Formula, Space group, Case, Functional, Remark, Calculated lowest direct band-gap energy E_dir [eV], experiment
Ge1 Sc2 Te4(100) surface, I-4m2, film thickness 5.9 Å, PBE, -, 1.229, -
Hf2 Mg1 O5(001) surface, Cmcm, film thickness 10.4 Å, HSE06@PBE, -, 5.378, -
rock-salt barium monotelluride(110) surface, Fm-3m, film thickness 12.5 Å, HSE06@PBE, -, 1.975, -
InAlB2Sb4, Cm, "(010) surface, 10.1 Å film", PBE+D3(BJ), doubtful: the gap is so narrow that the bands may be crossed or inverted, 0.389, -
Bi1 I6 Sb1, R3, "two-dimensional crystal, 2-layer slab", HSE06, -, 2.867, -
wurtzite ZnTe, P63mc, "(11-20) surface, 4.4 Å film", WC, -, 2.689, "ZnTe (P63mc): optical gap 3.13 eV (nanostructure, 1.5 nm, (11-20) face, UV-Vis absorption)"
Si5 Sn1, Imm2, -, r2SCAN+rVV10, -, 0.744, -
Hf2 S6 Ti1, C2/m, -, HSE06, -, 1.402, -
dicalcium nitride hydride, P-3m1, -, HSE06@PBE, -, 3.002, -
MgSb2O6, P42/mnm, -, HSEsol, -, 3.055, "optical gap 4.05 eV (the middle of three measurements from 3.86 to 4.3 eV, at an unstated temperature)"
ordered Hf0.25Zr0.75O2(010) surface, Immm, film thickness 10.4 Å, B3LYP, -, 4.468, -
Pb2 S2 Sn1 Te1(11-20) surface, P3m1, film thickness 8.7 Å, HSE03, -, 1.478, -
GaAlSb2, R3m, -, r2SCAN, -, 0.513, -
Al2AsSb, R3m, -, PBEsol+D3(BJ), -, 0.419, -
CaCl2, -, "(001) film, about 10 Å thick, with Ba for the outermost Ca", HSE06@PBE, -, 5.329, -
Ge1 Si1 Sn1(100) surface, C2/m, "18.6 Å slab, dangling bonds saturated with H", r2SCAN, -, 0.792, -
As1 Ga3 P2(100) surface, Cmc21, film thickness 5.8 Å, vdW-DF-cx, -, 1.461, -
ordered W0.5Mo0.5O3, Pm, -, HSE06@PBE, -, 3.983, -
Ag2 Al1 Ga1 O4(11-20) surface, P-3m1, film thickness 4.5 Å, PBE, -, 1.179, -
tetragonal silver monoiodide, -, "two-dimensional crystal, 1 ML", PBE+D3(BJ), -, 2.032, bulk AgI (P63mc): band gap 2.8 eV
Cd1 Mg1 S1 Se1(11-20) surface, P3m1, film thickness 6.3 Å, PBE, -, 2.263, -
Cd2 F6 Hg1(100) surface, Immm, film thickness 7.7 Å, PBE+D3, -, 2.376, -
ordered Hf0.5Zr0.5O2(001) surface, P21/c, film thickness 8.1 Å, PBE, -, 3.335, -
indium(II) selenide, R3m, -, GLLB-SC, -, 0.857, smallest direct gap 1.35 eV (rhombohedral)